Simulation summary

formula & symmetry & system & functional & remark & result & measured \\
\hline
In2Ca3 & P4/mbm & - & SevenNet-l3i5 (machine-learned potential) & - & formation energy -0.40 eV/atom & - \\
GaS & F-43m & - & DFT (LDA) & - & volume 23.5 Å³/atom & GaS (P63/mmc): volume 21.57 Å³/atom (diffraction) \\
In4Sb3I3 & P2/m & -0.75% (001) biaxial strain & PET-MAD-S 1.6 (machine-learned potential) & - & energy relative to the unstrained cell 0.598 meV/atom; mean in-plane stress, positive in tension -0.367 GPa & - \\
Ga2NCl & Pmn2_1 & - & DFT (LDA) & - & theoretical band gap 1.73 eV & - \\
TaLiO3 & P2_1/c & - & DFT-PBEsol & - & density 6.514 g/cm³; mean distance to the nearest neighbour 1.914 Å; lattice constant a 6.213 Å; lattice constant b 8.218 Å; lattice constant c 9.422 Å; β of the conventional cell 90.13 ° & TaLiO3 (R3c): density 7450 kg/m³ (single crystal, trigonal 3m) \\
AlSe & I4/mcm & - & DFT-PBEsol & - & lowest optical phonon at the zone centre (negative if imaginary) -118.2 cm⁻¹ & - \\
Sn2GeS5Se & - & atomically thin sheet & DFT-PBE & doubtful & electron effective mass 0.35 m_e & - \\
PtSnS2Se2 & - & atomically thin sheet, uniaxial strain of +2% in the sheet plane, transverse to the shortest primitive vector, no Poisson relaxation & GLLB-SC & - & electron effective mass 0.50 m_e & - \\
NbTe4 & P4/mcc & - & DFT-PBE & without LO-TO splitting & highest zone-center phonon 217 cm-1 & - \\
MoWS2Se2 & P-6m2 & -1.5% (0001) biaxial strain & PET-OMAD-S+D3(BJ) (machine-learned potential) & - & volume 17.2 Å³/atom & - \\
C15 Co2Zr & - & - & DFT-PBE & doubtful & spin polarisation near the Fermi level -2.63 %; largest spin moment on one atom 0.204 μB & - \\
SnIn & Cmme & -3% (100) biaxial strain & DFT-PBE & doubtful: the k-mesh, or the interpolation on it, may be too coarse & density of states within about 0.2 eV of the Fermi level 0.513 states/eV per atom; mean Fermi velocity 9.735 10⁵ m/s & - \\
NiCoSi2 & P2_1 & +2% uniaxial deformation along [001] & MACE-MPA-0 (machine-learned potential) & - & volume 11.0 Å³/atom & - \\
SnSiO4 & Cmmm & +0.5% uniaxial deformation along [100] & DFT-PBE & - & lowest optical phonon at the zone centre (negative if imaginary) 144.8 cm⁻¹; mean electronic relative permittivity 4.167 & - \\
ReMo3S5Se3 & P3m1 & uniaxial strain ∥ [1-100]: +3%, transverse dimensions constant & PBE+D3(BJ) & - & mean distance to the nearest neighbour 2.442 Å; shortest distance from Mo to its first shell of neighbours 2.411 Å; longest distance from Mo to its first shell of neighbours 2.545 Å & - \\
Hf3C2N & C2/m & - & DFT (r2SCAN) & - & density of states within about 0.4 eV of the Fermi level 0.175 states/eV per atom & - \\
ZnCdSeTe & Pm & - & DFT-PBE & - & volume 29.6 Å³/atom & - \\
InCu2ScO4 & P-3m1 & +1% (0001) biaxial strain & DFT-PBE & - & volume 14.0 Å³/atom & - \\
Hf4Se3S5 & - & atomically thin sheet, biaxial in-plane strain ε = +2.4% & DFT-PBEsol & - & mean in-plane stress, positive in tension 2.055 N/m & - \\
LaGa2 & P6/mmm & - & PW91 & - & density of states within about 0.2 eV of the Fermi level 0.540 states/eV per atom; mean Fermi velocity 4.662 10⁵ m/s & - \\
GaScO3 & R32 & +1.2% (0001) biaxial strain & DFT-PBE & - & strain normal to the (0001) plane -1.006 % & - \\
GeSiO4 & P21/c & - & HSE06@PBE & - & theoretical band gap 4.56 eV & - \\
WZrSe3Te & P3m1 & - & DFT-PBEsol & - & density of states within about 0.2 eV of the Fermi level 0.339 states/eV per atom & - \\
α-Sn & Fd-3m & +0.75% biaxial strain in the (001) plane & WC & - & density of states within about 0.2 eV of the Fermi level 0.083 states/eV per atom & - \\
TiHfLaNaO6 & F-43m & - & DFT (r2SCAN) & doubtful & electron effective mass 0.67 m_e & - \\
HfSn2SiO8 & P3m1 & - & PW91 & doubtful: it includes the strain energy of another functional's geometry & formation energy -1.92 eV/atom & - \\
HfNi2Si2 & I4/mmm & +2% biaxial strain in the (001) plane & DFT-PBEsol & - & lattice constant a 3.785 Å; lattice constant c 9.402 Å; density 8.680 g/cm³; mean distance to the nearest neighbour 2.377 Å; shortest distance from Ni to its first shell of neighbours 2.243 Å; longest distance from Ni to its first shell of neighbours 2.243 Å & - \\
CuAu-ordered GaInSb2 & - & +2% uniaxial deformation along [110] & SCAN & - & volume 31.8 Å³/atom & - \\
MoZrN2 & P-3m1 & -4.5% (0001) biaxial strain & PET-OMAD-S (machine-learned potential) & - & energy relative to the unstrained cell 78.68 meV/atom; mean in-plane stress, positive in tension -29.54 GPa & - \\
NiPtCo2 & Cmmm & uniaxial strain ∥ [001]: -2.25%, transverse dimensions constant & EAM (force field) & - & energy relative to the unstrained cell 5.865 meV/atom; uniaxial stress, positive in tension -7.289 GPa & - \\
SnWTe4 & P3m1 & - & rVV10 & - & density of states within about 0.2 eV of the Fermi level 0.712 states/eV per atom & - \\
Ta10Ge3Si3 & Fmm2 & +3% uniaxial deformation along [001] & LAK & - & density of states within about 0.4 eV of the Fermi level 0.434 states/eV per atom; energy relative to the unstrained cell 13.99 meV/atom; uniaxial stress, positive in tension 8.716 GPa & - \\